| compound | space group | system | functional | remark | largest spin moment on one atom [μB] | experiment |
|---|---|---|---|---|---|---|
| Ni4Au2Ge7 | No. 12 | - | PBE | - | 0.000 | - |
| Cr2O3 | R-3c | at 10 GPa | PBEsol | - | 2.435 | Cr2O3 (R-3c) at ambient pressure: ordered moment 2.48 μB (for Cr, by spherical neutron polarimetry) |
| Na2Li4V2O7 | No. 5 | - | r2SCAN | - | 0.970 | - |
| Li2La2Cr3O10 | No. 71 | - | r2SCAN | - | 2.060 | - |
| O3-KCrS2 | - | spins ferromagnetic | TPSS | - | 2.877 | KCrS2 (R-3m): ordered moment 3.04 μB (for Cr, powder neutron diffraction) |
| Gd2NiIn8 | No. 123 | - | PBE+U | - | 6.940 | - |
| Co3O2F4 | Pmn21 | - | PBE | not the ground state | 2.527 | - |
| Cr2HF | No. 115 | - | PBE | not the ground state; doubtful | 1.981 | - |
| Cu2CoAl | No. 156 | - | revTPSS | doubtful | 0.046 | - |
| Cr2S3 | R-3 | on the lattice of Cr2Se3 | r2SCAN | - | 3.287 | unstrained Cr2S3 (β, R-3): ordered moment 1.72 μB (for Cr, 4.2 K, Cr I site) |
| CaFe2S4 | No. 141 | - | PBEsol | - | 1.349 | - |
| BaFe2HfO6 | P4/mmm | on the lattice of BaAl2HfO6 | HSE06 | - | 3.878 | - |